Computed values

## trigonal Se, -0.5% (0001) biaxial strain
r2SCAN+D3(BJ) results
unit-cell parameter c: 5.033 Å
density: 4.893 g/cm³
average distance from each atom to its closest neighbor: 2.385 Å
shortest Se–neighbor distance in the first coordination shell: 2.385 Å
longest Se–neighbour distance in the first coordination sphere: 2.385 Å
out-of-plane strain normal to (0001): 0.224 %
measured: unstrained Se (P3121): density = 4.809 g/cm³ (299 K); unstrained Se (gray, P3121): a = 4.36, c = 4.95 Å (298 K)

## Al7 Cu3 Ir2 Ru2 [P4mm], -1.2% (100) biaxial strain
GGA-PBE results
unit-cell parameter c: 20.50 Å
density: 8.594 g/cm³
average distance from each atom to its closest neighbor: 2.561 Å
shortest Ir–neighbor distance in the first coordination shell: 2.557 Å
longest Ir–neighbour distance in the first coordination sphere: 3.052 Å
out-of-plane strain normal to (100): 1.099 %

## Cd1 S2 Sn1 [P4/mmm], +3% axial strain in the [100] direction
r²SCAN results
unit-cell parameter c: 5.601 Å
density: 5.452 g/cm³
average distance from each atom to its closest neighbor: 2.801 Å
shortest Sn–neighbor distance in the first coordination shell: 2.801 Å
longest Sn–neighbour distance in the first coordination sphere: 2.835 Å
mean lateral strain ε_lat: -0.991 %

## Ge1 Hf3 Sn2 [P6̄m2]
GGA-PBE results
remark: doubtful
unit-cell parameter c: 10.40 Å

## ordered W₀.₆Mo₀.₄N [P6̄m2], +0.8% axial strain in the [112̄0] direction
GGA-PBEsol results
unit-cell parameter c: 14.29 Å
density: 13.40 g/cm³
average distance from each atom to its closest neighbor: 2.162 Å
shortest N–neighbor distance in the first coordination shell: 2.146 Å
longest N–neighbour distance in the first coordination sphere: 2.215 Å
mean lateral strain ε_lat: -0.186 %

## hcp Cu, +2.25% (101̄0) biaxial strain
GGA-PBEsol results
unit-cell parameter c: 4.214 Å
density: 9.080 g/cm³
average distance from each atom to its closest neighbor: 2.497 Å
shortest Cu–neighbor distance in the first coordination shell: 2.497 Å
longest Cu–neighbour distance in the first coordination sphere: 2.580 Å
out-of-plane strain normal to (101̄0): -2.179 %
measured: unstrained Cu (phase not stated): density = 8.96 g/cm³ (cubic)

## AgAsO3 [R3m]
GGA-PBEsol results
remark: doubtful
unit-cell parameter c: 7.561 Å

## Ge1 O8 Si2 Zr1 [C2]
GGA-PBEsol results
remark: doubtful
unit-cell parameter c: 7.378 Å

## Bi1 Cl12 Cs4 Ta1 [R3̄m], -0.5% (0001) biaxial strain
GGA-PBE results
remark: doubtful
unit-cell parameter c: 38.76 Å

## Ag1 Bi1 S2 [R3̄m], +1.2% axial strain in the [112̄0] direction
GGA-PBEsol results
unit-cell parameter c: 18.37 Å
density: 7.431 g/cm³
average distance from each atom to its closest neighbor: 2.730 Å
shortest Bi–neighbor distance in the first coordination shell: 2.826 Å
longest Bi–neighbour distance in the first coordination sphere: 2.832 Å
mean lateral strain ε_lat: -0.468 %
measured: unstrained Ag1 Bi1 S2 (matildite, P-3m1): density = 6.99 g/cm³ (calculated from cell, X-ray); unstrained Ag1 Bi1 S2 (β, matildite, R-3m): a = 4.07, c = 19.06 Å

## Hf3 N2 [R3m], -1.6% (101̄0) biaxial strain
GGA-PBE results
unit-cell parameter c: 23.44 Å
density: 13.68 g/cm³
average distance from each atom to its closest neighbor: 2.226 Å
shortest N–neighbor distance in the first coordination shell: 2.210 Å
longest N–neighbour distance in the first coordination sphere: 2.327 Å
out-of-plane strain normal to (101̄0): 1.051 %

## Hg1 S2 Se2 Si1 Zn1 [P4̄], -1.5% (110) biaxial strain
GGA-PBEsol results
unit-cell parameter c: 11.16 Å
density: 5.503 g/cm³
average distance from each atom to its closest neighbor: 2.286 Å
shortest Se–neighbor distance in the first coordination shell: 2.286 Å
longest Se–neighbour distance in the first coordination sphere: 2.626 Å
out-of-plane strain normal to (110): 0.769 %

## O4 Ti1 V1 [P4̄2₁m], +3% (100) biaxial strain
GGA-PBEsol results
unit-cell parameter c: 5.959 Å
density: 4.376 g/cm³
average distance from each atom to its closest neighbor: 1.901 Å
shortest V–neighbor distance in the first coordination shell: 1.878 Å
longest V–neighbour distance in the first coordination sphere: 1.988 Å
out-of-plane strain normal to (100): -3.665 %

## B2 C2 Cu1 Li1 [P3̄m1]
GGA-PBEsol results
remark: doubtful
unit-cell parameter c: 7.162 Å

## TaTe2 [R-3m], -3% uniaxial strain along [11-20]
PBE+D3(BJ) results
unit-cell parameter c: 20.67 Å
density: 9.515 g/cm³
average distance from each atom to its closest neighbor: 2.781 Å
shortest Te–neighbor distance in the first coordination shell: 2.781 Å
longest Te–neighbour distance in the first coordination sphere: 2.793 Å
mean lateral strain ε_lat: 0.573 %
measured: unstrained TaTe2 (rhombohedral, R-3m): density = 9.4 g/cm³

## O1 Zr3 [P6₃22], +1.5% (101̄0) biaxial strain
GGA-PBEsol results
unit-cell parameter c: 5.236 Å
density: 6.792 g/cm³
average distance from each atom to its closest neighbor: 2.251 Å
shortest Zr–neighbor distance in the first coordination shell: 2.250 Å
longest Zr–neighbour distance in the first coordination sphere: 2.284 Å
out-of-plane strain normal to (101̄0): -1.397 %
measured: O1 Zr3 (P6322): a = 5.617, c = 5.185 Å (powder, doped, neutron diffraction)

## Au1 In1 S2 [P3m1]
GGA-PBE results
remark: doubtful
unit-cell parameter c: 7.031 Å

## SnGeSe2 [R-3m], +3.6% uniaxial strain along [11-20]
GGA-PBEsol results
unit-cell parameter c: 19.75 Å
density: 5.997 g/cm³
average distance from each atom to its closest neighbor: 2.840 Å
shortest Se–neighbor distance in the first coordination shell: 2.805 Å
longest Se–neighbour distance in the first coordination sphere: 2.969 Å
mean lateral strain ε_lat: -1.068 %

## Fe1 Li2 Mn1 O4 [P2]
GGA-PBEsol results
remark: doubtful
unit-cell parameter c: 4.102 Å
longest Fe–neighbour distance in the first coordination sphere: 2.116 Å

## Ti5Al2C3 [R-3m], +1% biaxial strain in the (10-10) plane
GGA-PBEsol results
unit-cell parameter c: 48.70 Å
density: 4.170 g/cm³
average distance from each atom to its closest neighbor: 2.246 Å
shortest C–neighbor distance in the first coordination shell: 2.055 Å
longest C–neighbour distance in the first coordination sphere: 2.188 Å
out-of-plane strain normal to (101̄0): -0.402 %
measured: unstrained Ti5Al2C3 (R-3m): a = 3.064, c = 48.23 Å (powder, X-ray diffraction)

## Cd1 Te1 [P6₄22]
GGA-PBEsol results
remark: doubtful
unit-cell parameter c: 10.27 Å

## Al1 In2 S2 Te2 [P3m1], at a pressure of 4.5 GPa
PBE+D3(BJ) results
remark: doubtful
unit-cell parameter c: 12.21 Å

## ZnHgSeTe [R3m], -3% biaxial strain in the (10-10) plane
GGA-PBEsol results
unit-cell parameter c: 20.70 Å
density: 7.118 g/cm³
average distance from each atom to its closest neighbor: 2.559 Å
shortest Zn–neighbor distance in the first coordination shell: 2.520 Å
longest Zn–neighbour distance in the first coordination sphere: 2.597 Å
out-of-plane strain normal to (101̄0): 3.352 %

## corundum-type V₂O₃ [R3̄c], -2% axial strain in the [11̄00] direction
GGA-PBE results
unit-cell parameter c: 14.26 Å
density: 5.092 g/cm³
average distance from each atom to its closest neighbor: 1.965 Å
shortest O–neighbor distance in the first coordination shell: 1.964 Å
longest O–neighbour distance in the first coordination sphere: 2.050 Å
mean lateral strain ε_lat: 0.618 %
measured: unstrained V2O3 (corundum, R-3c): c = 14.002 Å (298 K), density = 4.87 g/cm³ (given as specific gravity)